{"compound": "Ge3SnSe2Te2", "space_group": "P4mm", "method": "HSE06", "volume [Å3/atom]": 26.2}
{"compound": "Ag3TlZrS4", "space_group": "P-43m", "method": "r2SCAN", "volume [Å3/atom]": 27.4}
{"compound": "C14H8Hg2I4S6", "space_group": "P-1", "system": "+0.75% biaxial strain in the (001) plane", "method": "rVV10", "volume [Å3/atom]": 18.0, "experiment": "unstrained C14H8Hg2I4S6 (P-1): volume = 17.91 Å³/atom (100 K, diffraction)"}
{"compound": "TiSi3O8", "space_group": "P2/m", "system": "+1% biaxial strain in the (001) plane", "method": "rigid-ion Morse (force field)", "volume [Å3/atom]": 8.9}
{"compound": "Ir2NiCuAl2", "space_group": "P4mm", "system": "-3.6% uniaxial strain along [110]", "method": "PBEsol", "volume [Å3/atom]": 12.4}
{"compound": "Sc2PAs", "space_group": "P63/mmc", "method": "HSE06", "volume [Å3/atom]": 19.8}
{"compound": "HfWTi2Si4", "space_group": "Pmm2", "system": "at 6 GPa", "method": "r2SCAN", "volume [Å3/atom]": 14.9}
{"compound": "C10H8ClNO2S", "space_group": "P-1", "method": "SevenNet-0+D3(BJ) (machine-learned potential)", "volume [Å3/atom]": 11.4}
{"compound": "dichromium nitride", "space_group": "P42/mnm", "method": "r²SCAN+rVV10", "volume [Å3/atom]": 9.6, "experiment": "Cr2N (P-31m): volume = 9.97 Å³/atom (diffraction)"}
{"compound": "Mn2Co4SiGe", "space_group": "P4/mmm", "system": "+2% biaxial strain in the (001) plane", "method": "MACE-MPA-0 (machine-learned potential)", "volume [Å3/atom]": 11.6}
{"compound": "Ti6Co5Ir", "space_group": "Immm", "system": "-2% uniaxial strain along [010]", "method": "PBEsol", "volume [Å3/atom]": 13.0}
{"compound": "CaAuGa6", "space_group": "P4/mmm", "system": "at 20 GPa", "method": "PET-OMat-S (machine-learned potential)", "volume [Å3/atom]": 16.4}
{"compound": "HfZr2PtSe8", "space_group": "P1", "method": "rev-vdW-DF2", "volume [Å3/atom]": 24.0}
{"compound": "Ni2Cu7Sn3", "space_group": "Imm2", "method": "HSE06", "volume [Å3/atom]": 13.9}
{"compound": "Y4CoIrPd", "space_group": "P2/m", "method": "HSE06", "volume [Å3/atom]": 22.2}
{"compound": "N-Nb2O5", "space_group": "C2/m", "system": "-2.4% biaxial strain in the (001) plane", "method": "HSE06", "volume [Å3/atom]": 13.5, "experiment": "unstrained Nb2O5 (C2/c): volume = 11.91 Å³/atom (diffraction)"}
{"compound": "calcium iodide", "space_group": "Pnma", "method": "r²SCAN+rVV10+SOC", "volume [Å3/atom]": 40.5}
{"compound": "RbAlP", "space_group": "C2/m", "method": "PET-MAD-S 1.6 (machine-learned potential)", "volume [Å3/atom]": 26.0}
{"compound": "ScInPbCl6", "space_group": "P312", "method": "HSE06", "volume [Å3/atom]": 33.1}
{"compound": "MgCd2Zn2O5", "space_group": "Cm", "method": "HSE06", "volume [Å3/atom]": 13.5}
{"compound": "GaAlPBi", "space_group": "Pmn21", "method": "rev-vdW-DF2", "volume [Å3/atom]": 26.0}
{"compound": "Nb5Cr", "space_group": "Cmmm", "system": "+2% biaxial strain in the (001) plane", "method": "SevenNet-l3i5 (machine-learned potential)", "volume [Å3/atom]": 17.8}
{"compound": "HfTa2VC3", "space_group": "R3m", "system": "-2% biaxial strain in the (0001) plane", "method": "BEEF-vdW", "volume [Å3/atom]": 12.0}
{"compound": "TaSn2S2Se4", "space_group": "C2/m", "method": "rev-vdW-DF2", "volume [Å3/atom]": 24.4}
{"compound": "Rb3SbBr6", "space_group": "Fm-3m", "system": "at 6 GPa", "method": "SevenNet-l3i5 (machine-learned potential)", "volume [Å3/atom]": 34.7}
{"compound": "PdAu5Cu4", "space_group": "Cmmm", "method": "HSE06", "volume [Å3/atom]": 15.1}
{"compound": "Pd4AuCuSn4", "space_group": "Pm", "system": "+2.4% uniaxial strain along [010]", "method": "PET-OMat-S (machine-learned potential)", "volume [Å3/atom]": 19.7}
{"compound": "La2Cu2AlInGa4", "space_group": "Pmm2", "method": "mBEEF", "volume [Å3/atom]": 19.6}
{"compound": "IrPd5Ni6", "space_group": "Pmm2", "method": "MACE-MPA-0 (machine-learned potential)", "volume [Å3/atom]": 13.2}
{"compound": "RbBeP", "space_group": "P63/mmc", "method": "r²SCAN+D4", "volume [Å3/atom]": 22.3}
{"compound": "PbHg3S4", "space_group": "P-43m", "method": "HISS", "volume [Å3/atom]": 27.6}
{"compound": "Ti3TaCo4Al4", "space_group": "Pmm2", "method": "EAM (force field)", "remark": "doubtful: it relaxed to a cell whose proportions differ from the given one's by over 8%", "volume [Å3/atom]": 15.0}